TaVN2 [P-6] (-0.75% uniaxial strain along [0001]) was studied in SevenNet-0 (machine-learned potential), where its volume equals 10.6 Å³/atom.
CuAgCo [P3m1, no. 156] (-3% biaxial strain in the (0001) plane) was studied in EAM (force field), where its volume equals 13.2 Å³/atom.
Within MACE-MPA-0 (machine-learned potential), Sn2Cd3Pt3 [Pm, no. 6] (-3% biaxial strain in the (001) plane) is found to have a volume of 20.3 Å³/atom.
Within TPSS, Ge3S2Se [I4/mmm, no. 139] is found to have a volume of 20.9 Å³/atom.
IrTi2HfSi4 [Pm, no. 6] (-1.2% biaxial strain in the (001) plane) was studied in MACE-MPA-0 (machine-learned potential), where its volume equals 14.8 Å³/atom.
LaCuO3 [Pm-3m] (started as P4/mmm) was studied in LDA, where its volume equals 11.0 Å³/atom. Measurements on LaCuO3 (P4/mmm) find a volume of 11.59 Å³/atom (diffraction).
Within PBE+D3(BJ), Zr3Se4Te2 [P-3m1, no. 164] (remark: doubtful) is found to have a volume of 25.4 Å³/atom.
AlGaScN3 [Imm2, no. 44] (+1% biaxial strain in the (001) plane) was studied in GGA-PBE, where its volume equals 10.2 Å³/atom.